Computed values

Compound; Symmetry; Case; Functional; Remark; Result; measured
CdHgS₂; No. 160; -; DFT-PBE; doubtful: the gap is so narrow that the bands may be crossed or inverted; calculated VBM–CBM gap 0.13 eV; -
HfZrS₄; No. 7; at the lattice parameters of HfTiS₄; DFT-PBEsol; -; effective mass of electrons 0.54 m_e; -
CaHfCd₆; No. 123; -; DFT-PBEsol; -; average volume per atom 21.7 Å3/atom; -
Pb₂InPO₆; No. 25; -; r2SCAN+rVV10; doubtful: it includes the strain energy of another functional's geometry; formation energy per atom -1.79 eV atom⁻¹; -
Hf6S10TeSe; -; sheet, +2% biaxial strain in its plane; DFT-PBE; -; average in-plane stress σ_2D (+ tensile, − compressive) 1.668 N/m; -
9R Li; No. 166; uniaxial strain ∥ [0001]: -1%; MEAM (force field); -; lowest q = 0 optical phonon frequency ν_opt (minus sign if imaginary) 107.3 cm⁻¹; -
Zn₄Te₃Se; No. 215; -; DFT (LDA); -; "density 5.844 g/cm^3; average distance from each atom to its closest neighbor 2.508 Å; a 5.901 Å; average distance from the Zn site to its 4 nearest neighbors 2.556 Å"; -
B1 GdN; -; -; DFT-PBE; -; magnetization M 3.50 Bohr magnetons per atom; saturation moment per atom 3.3 μB (0 K)
Sn₂GeSi; No. 115; -0.5% isotropic strain within the (001) plane; PBE+D3(BJ); -; average volume per atom 28.1 Å3/atom; -
Li₃PS₂Se₂; No. 42; -; GW (G0W0@PBE); -; calculated lowest direct bandgap 3.398 eV; -
tetragonal SrSnO3; I4/mcm; -; SevenNet-l3i5 (machine-learned potential); -; structural energy difference relative to the Pnma form 11.18 meV/atom; -
La4CuGaO8; C2/m; -; DFT-PBEsol; -; average volume per atom 13.8 Å3/atom; -
DyTiFe11; Imm2; -; DFT-PBE; -; average volume per atom 13.0 Å3/atom; -
CrTiNbN₃; No. 156; -; DFT-PBE; -; magnetization M 0.40 Bohr magnetons per atom; -
Hf3NbO8; P-4m2; -; DFT-PBEsol; -; "density 9.813 g/cm^3; average distance from each atom to its closest neighbor 2.052 Å; a 3.548 Å; lattice parameter c 10.17 Å; average distance from the Nb site to its 4 nearest neighbors 2.038 Å"; -
V₄S₃Se₃Te₂; No. 6; -; LAK; -; "average DOS within approximately ±0.4 eV of the Fermi level 0.337 states/eV per atom; spin polarization ratio near the Fermi energy -27.10 %; maximum local spin moment 1.039 μ_B"; -
Zr3TiO8; P4/mmm; -; DFT-PBE; doubtful: it includes the strain energy of another functional's geometry; formation energy per atom -3.21 eV atom⁻¹; -
AlBP₂; No. 160; -; DFT-PBEsol; -; calculated VBM–CBM gap 0.34 eV; -
Ga₂AlN₃; No. 156; +1.5% isotropic strain within the (0001) plane; DFT-PBEsol; -; "direction-averaged hole mass m_h (harmonic mean) 0.542 m_e; energy relative to the unstrained structure 6.467 meV/atom; average in-plane stress (σ_xx + σ_yy)/2 (tensile > 0) 6.224 GPa"; -
PtP₂SnSe₆; No. 5; uniaxial strain ∥ [001]: +1%; DFT (LDA); -; calculated lowest direct bandgap 0.709 eV; -
GeHf₃O₈; No. 5; +3.38% [001]/[010] shear strain; DFT-HSE06; -; calculated VBM–CBM gap 5.99 eV; -
L12 AuCu₃; -; at the lattice parameters of PdCu₃; PW91; -; lowest q = 0 optical phonon frequency ν_opt (minus sign if imaginary) 140.4 cm⁻¹; -
ScPb₂SbO₆; No. 225; -; r2SCAN+rVV10; doubtful: it includes the strain energy of another functional's geometry; formation energy per atom -2.16 eV atom⁻¹; -
CdCl₂; No. 164; -; r2SCAN0; -; calculated VBM–CBM gap 5.97 eV; CdCl2 (R-3m): band gap 6.4 eV (single crystal, near-normal-incidence reflectance)